Simulation summary

A sheet of WSTe (-0.5% biaxial strain in its plane) was studied in PBE0@PBE, where its calculated minimum direct energy gap equals 2.737 eV.
Within PBE, AuCuIn8 (C222) ((001) in-plane biaxial strain of -4.5%, no out-of-plane cell relaxation) (remark: doubtful) is found to have a density of states N(E) averaged over approximately EF ± 0.2 eV of 0.345 states/eV per atom.
K2TaNbO6 (Pm) was studied in PBEsol (remark: without LO-TO splitting), where its highest-frequency Γ mode without LO–TO splitting equals 828 1/cm.
SnGe (P3m1) was studied in PET-OMAD-S (machine-learned potential), where its formation energy equals 0.07 eV atom⁻¹.
YSc2N3 (P-3m1) was studied in PBE (remark: without LO-TO splitting), where its highest-frequency Γ mode without LO–TO splitting equals 603 1/cm.
WSSe (Cm) (-0.8% (100) biaxial strain) was studied in GFN1-xTB (tight binding), where its volume per atom equals 17.6 A^3/atom.
W2SeTe3 (P-3m1) (P-3m1 ordering, 20% unlike pairs) was studied in PET-OMat-S+D3(BJ) (machine-learned potential), where its formation energy equals -0.18 eV atom⁻¹.
FeNiB2 (Amm2) (+2% strain along the [010] axis, no transverse cell relaxation) was studied in AM05, where its net magnetic moment μ equals 0.23 μ_B/atom.
Within HSE06+D3(BJ), LaSiGeNbO8 (I-4m2) is found to have a calculated electronic band gap of 4.09 eV.
CoCu (R-3m) was studied in PBEsol (remark: doubtful), where its density of states N(E) averaged over approximately EF ± 0.2 eV equals 0.988 states/eV per atom and its spin polarization P close to the Fermi level equals -64.95 %.
Within PBEsol, InGaPSb (Pmm2) (+1.2% (100) biaxial strain) is found to have a unit cell dimension a of 4.155 angstrom, a lattice parameter b of 4.304 angstrom, a lattice parameter c of 6.103 angstrom, a ρ_calc of 5.131 g/cc, an average nearest-neighbor distance ⟨dNN⟩ of 2.532 angstrom and a minimum first-shell coordination distance d_min of Sb of 2.640 angstrom.
Within r²SCAN0, In4P3As (Amm2) (+4.5% [100]/[001] shear strain) is found to have a calculated minimum direct energy gap of 1.649 eV.
Al2B2N3Sb (Pmm2) was studied in PBE+D3(BJ), where its formation energy equals -0.13 eV atom⁻¹.
Within RPBE+D3, AuSbS2 (C2/m) (remark: doubtful) is found to have a ⟨vF⟩ of 7.899 10⁵ m/s.
Within GW (G0W0 from PBEsol), Y2InGaO6 (P-6m2) is found to have a calculated electronic band gap of 3.85 eV.
GeSi3O8 (C2/m) (-0.8% biaxial strain in the (001) plane) was studied in PBEsol, where its unit cell dimension a equals 8.424 angstrom, its lattice parameter b equals 5.424 angstrom, its lattice parameter c equals 4.294 angstrom, its ρ_calc equals 4.823 g/cc, its average nearest-neighbor distance ⟨dNN⟩ equals 1.770 angstrom and its minimum first-shell coordination distance d_min of O equals 1.755 angstrom.
Within PET-OMAD-S (machine-learned potential), MgCdSSe (P3m1) (+2.4% biaxial strain in the (10-10) plane) is found to have a strain energy per atom of 6.264 meV/atom and an average of the two in-plane principal stresses (tension taken as positive) of 1.680 GPa.
Within PBEsol, Ta2WCrP4 (P3m1) is found to have a density of states N(E) averaged over approximately EF ± 0.2 eV of 0.509 states/eV per atom.
A 2D sheet of PbO was studied in PBEsol, where its directional harmonic mean hole mass ⟨1/mh*⟩⁻¹ equals 1.485 mₑ.
Within PBE, trirutile Li2TiF6 (-1% axial strain in the [100] direction) is found to have a volume per atom of 11.2 A^3/atom. When unstrained Li2TiF6 (P42/mnm) is measured, the volume is 10.64 Å³/atom (diffraction).
Sc3GaO6 (R3) ((11-20) in-plane biaxial strain of +3%, no out-of-plane cell relaxation) was studied in vdW-DF (remark: doubtful), where its directional harmonic mean hole mass ⟨1/mh*⟩⁻¹ equals 1.473 mₑ.
Within PBE, Ba2SbNbO6 (P4/mmm) (remark: doubtful: it includes the strain energy of another functional's geometry) is found to have a formation energy of -2.38 eV atom⁻¹.
Within optB88-vdW, Al6PAs3Sb2 (P3m1) (at 2 GPa) is found to have a directional harmonic mean hole mass ⟨1/mh*⟩⁻¹ of 0.283 mₑ.
FeMnCdPb (P4mm) (at 6 GPa) was studied in PBEsol, where its volume per atom equals 16.3 A^3/atom.